Simulation summary

Calculations on Br2NbP2W (P-6m2, no. 187) with DFT (LDA) yield a V/N of 18 Å³/atom.
Calculations on As2GaPSc2 (P-6m2, no. 187) with SevenNet-l3i5 (machine-learned potential) yield a V/N of 25 Å³/atom.
With DFT-PBE, we obtain for BaAu3Ga4 (P4/mmm) a V/N of 22 Å³/atom.
With optB88-vdW, we obtain for Al2BiLaO6 (R32, no. 155) a V/N of 11 Å³/atom.
With PET-MAD-S 1.6 (machine-learned potential), we obtain for ordered In0.5Ga0.5N (R3m, no. 160) (ε_biax = -1.2% in the (0001) plane) a V/N of 13 Å³/atom.
Calculations on Au2Cu (P-3m1, no. 164) with SevenNet-l3i5 (machine-learned potential) yield a V/N of 16 Å³/atom.
Calculations on HfPdS4 (P2/m, no. 10) with r2SCAN+rVV10 yield a V/N of 20 Å³/atom.
Measurements on Ge2Ti (Fddd) find a volume of 15.97 Å³/atom (diffraction). With DFT-PBE, we obtain for Ge2Ti (I4/mmm, no. 139) a V/N of 16 Å³/atom.